Computed values

According to MS0, rhombohedral SrRhCl₆ [R3̄m] has a net moment of 0.12 μB per atom.
At the optB88-vdW level, triclinic V₂O₂IBr₃ [P1] shows a net moment of 0.25 μB per atom.
According to DFT-PBEsol, MnCo2Ge [Fm-3m] (-4.5% biaxial strain in the (001) plane, other dimensions held) has a net moment of 1.25 μB per atom. Measurements on unstrained MnCo2Ge (Fm-3m) find a saturation moment per atom of 1.28 μB.
According to r2SCAN+rVV10, L12 trinickel aluminide (biaxially strained by -0.8% in the (001) plane) has a net moment of 0.22 μB per atom. In the lab, unstrained Ni3Al (Pm-3m) shows a saturation moment per atom of 0.0563 μB (magnetization measurement).
According to PBEsol+SOC, V2Co3 [I4/mmm] (remark: doubtful) has a net moment of 0.38 μB per atom.
According to MS0, cubic MnFe₂Si [Fm3̄m] (uniaxial [001] strain of -1.5%) has a net moment of 0.75 μB per atom. As measured, unstrained MnFe2Si (L2_1, Fm-3m) has a saturation moment per atom of 0.6 μB (5 K, bulk, prepared at 900 C).
According to OFR2, tetragonal VNi₃ [I4/mmm] (constrained to the TaNi₃ lattice) has a net moment of 0.00 μB per atom.
According to r2SCAN+rVV10, trigonal VMoSSe₃ [P3m1] (constrained to the TaMoSSe₃ lattice) has a net moment of 0.17 μB per atom.
At the LDA (VWN) level, orthorhombic MnIr₂ [Cmmm] (under uniaxial strain of +3.6% in the [010] direction, other dimensions fixed) shows a net moment of 0.83 μB per atom.
According to PBEsol+SOC, trigonal SrRuNiO₆ [P312] has a net moment of 0.21 μB per atom.
At the HSEsol level, GdVO4 [I41/a] shows a net moment of 1.17 μB per atom.
According to r2SCAN+rVV10, CuSiO3 [Pmma] (+3% uniaxial strain along [010]) (remark: not the ground state) has a net moment of 0.20 μB per atom.
According to DFT (LDA), tetragonal WPt₂Ni [I4̄m2] (constrained to the TaPt₂Ni lattice) has a net moment of 0.00 μB per atom.
At the DFT-HSE06 level, NbVBr6 [I4/mmm] shows a net moment of 0.00 μB per atom.
According to DFT-PBEsol, rhombohedral Ba₂OsBiO₆ [R3̄] (uniaxial [11̄00] strain of -1.5%) (remark: not the ground state) has a net moment of 0.30 μB per atom.
At the DFT-r2SCAN level, MnPt5 [Cmmm] shows a net moment of 0.87 μB per atom.
According to WC, VRuPdAu [Pmmm] (remark: doubtful) has a net moment of 0.10 μB per atom.
At the WC level, Ba2MnTeO6 [Fm-3m] (remark: not the ground state) shows a net moment of 0.50 μB per atom.
At the DFT-PBEsol level, Ba2SrRuS6 [R-3] (remark: not the ground state) shows a net moment of 0.28 μB per atom.
According to DFT-PBEsol, orthorhombic Mn₂SnS₄ [Cmmm] (+1.5% [010]/[100] shear strain) has a net moment of 0.00 μB per atom.
According to DFT-PBEsol, cubic Ba₂CrSbO₆ [Fm3̄m] has a net moment of 0.30 μB per atom.
At the DFT-HSE06 level, orthorhombic YMnRuGe₂ [F222] shows a net moment of 0.64 μB per atom.
According to DFT-PBEsol, monoclinic Na₂AuCoO₄ [Cm] ((100)-plane biaxial strain: +1.5%, cell clamped out of plane) (remark: doubtful: it relaxed to a cell whose proportions differ from the given one's by over 8%) has a net moment of 0.00 μB per atom.
According to r2SCAN+rVV10, tetragonal Ru₂Co₂PtNi [P4/mmm] has a net moment of 1.04 μB per atom.
According to r2SCAN+rVV10, MgMnC2O6 [R-3] (-1.5% biaxial strain in the (10-10) plane) has a net moment of 0.50 μB per atom.
According to rSCAN, cubic Ba₂RuTlO₆ [Fm3̄m] (constrained to the Ba₂RuAlO₆ lattice) has a net moment of 0.30 μB per atom.
At the DFT-HSE06 level, trigonal Fe₂Al₃ [P3̄m1] (remark: not the ground state) shows a net moment of 0.94 μB per atom.
At the DFT-PBEsol level, tetragonal Mn₂Rh₂BiSb [P4̄m2] shows a net moment of 1.12 μB per atom.
According to DFT-r2SCAN, RhNiCu2 [Pmm2] has a net moment of 0.37 μB per atom.
According to rVV10, tetragonal MnGaGe [P4/nmm] (biaxially strained by -1.2% in the (100) plane) has a net moment of 0.62 μB per atom. In experiments on unstrained MnGaGe (P4/nmm), the net moment is 0.553 μB/atom (at 4.2 K, from the saturation magnetisation).
At the v2-sregTM level, trigonal Mn₂NiPt₉ [P3̄m1] ((0001)-plane biaxial strain: +2.4%, cell clamped out of plane) shows a net moment of 0.84 μB per atom.
According to DFT-r2SCAN, cubic TaTiFe₄ [F4̄3m] (remark: doubtful) has a net moment of 1.19 μB per atom.